First-principles data

Ti4RuAlC2 [P-6m2] (on the lattice of Zr4RuAlC2) was studied in r2SCAN meta-GGA, where its electronic density of states near the Fermi level (within about 0.2 eV) equals 0.691 states/eV per atom.
Ag2GaBSe4 [Ama2] was studied in WC (remark: doubtful: it includes the strain energy of another functional's geometry), where its ΔE relative to the I-4 configuration equals 70.53 meV per atom.
Ni2ZrCoSi4 [Pmm2] was studied in DFT (PBEsol), where its volumetric mass density equals 6.189 g/cc, its mean NN distance equals 2.377 Å, its unit-cell parameter a equals 2.979 Å, its lattice parameter b equals 3.213 Å, its length of lattice vector c equals 10.65 Å and its ⟨d⟩ from the Zr site to its 10 NNs equals 2.864 Å.
BaSrScTiO6 [F-43m] was studied in r2SCAN+rVV10, where its heat of formation equals -3.3 eV/atom.
Within SOGGA11-X, Sb2O3 [P6_3mc] is found to have a calculated Eg^dir of 3.324 eV. In the lab, Sb2O3 (Pccn) shows an optical gap of 3.32 eV (taking the transition as direct, at an unstated temperature, by diffuse reflectance, on a powder).
ZnLiNaO2 [P3m1] (-2.4% [0001] uniaxial strain) was studied in HSEsol, where its calculated band-gap energy equals 3.3 eV.
Within HSE06 hybrid DFT, Pb7SnS6Se2 [P2/m] (+1.5% biaxial strain in the (100) plane) is found to have a calculated Eg^dir of 0.569 eV, an E_strained − E_unstrained of 3.898 meV per atom and a half-trace of the in-plane stress tensor (compression negative) of 1.545 GPa.
CoY [Cmcm] (uniaxial ε_[100] = -3%, ε⊥ = 0) was studied in mBEEF, where its electronic density of states near the Fermi level (within about 0.2 eV) equals 0.849 states/eV per atom, its average Fermi velocity equals 1.945 10⁵ m/s, its E_strained − E_unstrained equals 6.912 meV per atom and its uniaxial stress σ (positive in tension) equals -3.435 GPa.
Within rVV10, C10H10Cl4N2Pt [C2/m] (at 1 gigapascals) is found to have a lowest zone-center optical phonon frequency (negative if imaginary) of 49.56 cm-1.
Cu6SnWS8 [F-43m] was studied in r2SCAN meta-GGA, where its heat of formation equals -0.5 eV/atom.
Within Tersoff (force field), GeSi5 [P-3m1] (-1% [0001] uniaxial strain) is found to have a V/N of 20 Å3/atom.
Within HSE12, AgKO2 [Pmmm] is found to have a calculated Eg^dir of 3.345 eV and a hole effective mass mh* harmonically averaged over directions of 1.660 mₑ.